layered lithium cobalt oxide in R-3m, #166 | WC | atomic volume: 8.1 Å3/atom [experiment: volume 8.06 Å³/atom (diffraction)]
Al$_3$CuPt in P3m1, #156 | r2SCAN | near-Fermi-level density of states (DOS, window half-width ≈ 0.2 eV): 0.186 states/eV per atom | modulus of rigidity (Hill average): 80.27 GPa | isotropic Young's modulus in the Voigt–Reuss–Hill (VRH) scheme: 201.6 GPa | elastic stiffness c11: 229.6 GPa | elastic stiffness c12: 90.09 GPa | elastic stiffness c13: 71.95 GPa
ordered CsI$_{0.75}$Cl$_{0.25}$ in Im-3m, #229 | PBE (remark: doubtful: the cell and its end members may not have kept one structure) | energy of mixing ΔE$_{mix}$ (reference states: CsCl and CsI, both in space group Pm-3m): 33.08 meV/atom
blue gold (AuIn$_2$) | WC | enthalpy of formation: -0.25 eV/atom [experiment: formation enthalpy -18 kcal/mol (298.15 K)]
tetragonal barium peroxide, -2.4% equibiaxial strain in (001) | PBEsol | atomic volume: 15.5 Å3/atom [experiment: unstrained BaO2 (I4/mmm): volume 16.52 Å³/atom (diffraction)]
Al$_2$C$_2$Sn in P-3m1, #164 | PBEsol | atomic volume: 13.7 Å3/atom
rock-salt PbTe in Fm-3m | LDA | theoretical bandgap energy: 0.50 eV [experiment: band gap 0.19 eV (rock salt, 4 K, earlier experiment)]
ZnTe (zinc telluride) | PBE+D4 | theoretical bandgap energy: 1.28 eV [experiment: band gap 2.39 eV (2 K)]
fluorite-type cobalt disilicide, [001] axis strained uniaxially by -2% | RPBE | atomic volume: 12.9 Å3/atom [experiment: unstrained CoSi2 (Fm-3m): volume 12.87 Å³/atom (diffraction)]
rocksalt scandium arsenide in Fm-3m, #225 | r2SCAN | atomic volume: 20.5 Å3/atom [experiment: volume 20.39 Å³/atom (diffraction)]
ordered Sc$_{0.5}$Al$_{0.5}$N in R3m, #160, [1-100] axis strained uniaxially by -1.6% | PBEsol | modulus of rigidity (Hill average): 53.11 GPa | isotropic Young's modulus in the Voigt–Reuss–Hill (VRH) scheme: 144.3 GPa | energy relative to the unstrained structure: 2.008 meV/atom | uniaxial stress σ (positive in tension): -3.122 GPa | Poisson's ratio from the Hill-averaged bulk and shear moduli: 0.359
α-MoB2 in P6/mmm, at 5 GPa | PBEsol | near-Fermi-level density of states (DOS, window half-width ≈ 0.2 eV): 0.475 states/eV per atom | average electron speed at the Fermi level: 6.644 10⁵ m/s | modulus of rigidity (Hill average): 177.1 GPa | isotropic Young's modulus in the Voigt–Reuss–Hill (VRH) scheme: 452.9 GPa | elastic stiffness c11: 638.9 GPa | elastic stiffness c12: 154.5 GPa [experiment: MoB2 (phase not stated) at ambient pressure: Young's modulus 569 GPa]
ordered Ge$_{0.5}$Si$_{0.5}$C in R3m, #160 | PET-MAD-S 1.6 (machine-learned potential) | atomic volume: 11.5 Å3/atom
CNbTa in P3m1, #156 | SevenNet-l3i5 (machine-learned potential) | modulus of rigidity (Hill average): 89.30 GPa | isotropic Young's modulus in the Voigt–Reuss–Hill (VRH) scheme: 237.8 GPa | elastic stiffness c11: 352.2 GPa | elastic stiffness c12: 146.3 GPa | elastic stiffness c13: 175.9 GPa | elastic stiffness c33: 437.5 GPa
Cu$_2$O (cuprous oxide) in Pn-3m, #224, +0.5% equibiaxial strain in (001) | PBEsol | m$_e$*: 0.94 m_0 [experiment: unstrained Cu2O (cuprite, Pn-3m): electron mass 0.99 m_e (polaron mass, uncorrected)]
TaNbIr6 in Fm-3m | PET-OMAD-S (machine-learned potential) | atomic volume: 14.6 Å3/atom
LiYS2 in R-3m, on the lattice of LiYSe2 | PBEsol | hole eff. mass (directional harmonic avg.): 0.899 m_0
rocksalt tantalum carbide in Fm-3m, #225, +1.6% equibiaxial strain in (001) | PBEsol (remark: doubtful) | phonon-limited in-plane resistivity ρ$_{ab}$ at room temperature: 20.06 μΩ·cm [experiment: unstrained TaC (fcc, Fm-3m): resistivity 30 μΩ cm (pyrolytic deposit)]
cubic Laves phase Ir$_2$Sr, +1.5% equibiaxial strain in (001) | PBEsol | atomic volume: 18.8 Å3/atom
Bi$_2$IO$_4$Y in P4/mmm, #123 | GW (G0W0@PBE) (remark: doubtful: the step to a band edge, which was taken from another method's bands, may not hold here) | theoretical bandgap energy: 2.48 eV
AlGa$_2$P$_3$ in I-4m2, #119 | PBEsol | atomic volume: 20.2 Å3/atom
SrBi2O6 in P-31m | PBE | atomic volume: 16.6 Å3/atom [experiment: volume 15.77 Å³/atom (diffraction)]
Pd (palladium) | PBEsol | near-Fermi-level density of states (DOS, window half-width ≈ 0.2 eV): 2.126 states/eV per atom | average electron speed at the Fermi level: 3.001 10⁵ m/s | unscreened plasma energy averaged over polarisation directions: 7.493 eV | orientation-averaged ρλ product: 4.075 10⁻¹⁶ Ω m² [experiment: plasma energy 5.67 eV (from infrared Drude fit, optical)]
AgRuTiW in P4mm, #99 | MACE-MPA-0 (machine-learned potential) (remark: doubtful: it relaxed to a cell whose proportions differ from the given one's by over 8%) | enthalpy of formation: 0.08 eV/atom